First-principles data

[r2SCAN+U] Y3Fe2B3O12 (space group Ia-3d, No. 230): theoretical minimum direct band gap = 2.23 eV
[HSE06] Sr2Lu2S5 (space group Amm2, No. 38): theoretical minimum direct band gap = 1.44 eV
[HSEsol] Li2MgCl4 (space group I-42m, No. 121): theoretical minimum direct band gap = 6.89 eV, density = 1.81 g/cm^3, energy relative to competing phases = 61 meV atom⁻¹
[HSE06] GeS (space group R3m, No. 160): theoretical minimum direct band gap = 0.74 eV [measured: GeS (Pnma): smallest direct gap 1.59 eV (single crystal, 295 K, photoreflectance)]
[HSE06] Cs2Bi2MnS5 (space group Pnma): theoretical minimum direct band gap = 2.41 eV
[r²SCAN] Cs6KO2I (space group Fm-3m, No. 225): theoretical minimum direct band gap = 0.67 eV
[r2SCANh] wurtzite MgS (space group P63mc, No. 186): theoretical minimum direct band gap = 4.73 eV, density = 2.07 g/cm^3, energy relative to competing phases = 23 meV atom⁻¹ [measured: MgS (Fm-3m): density 2.68 g/cm³ (pycnometry)]
[r2SCANh] K2Mn2V9O17 (space group P1, No. 1): theoretical minimum direct band gap = 0.99 eV, density = 4.19 g/cm^3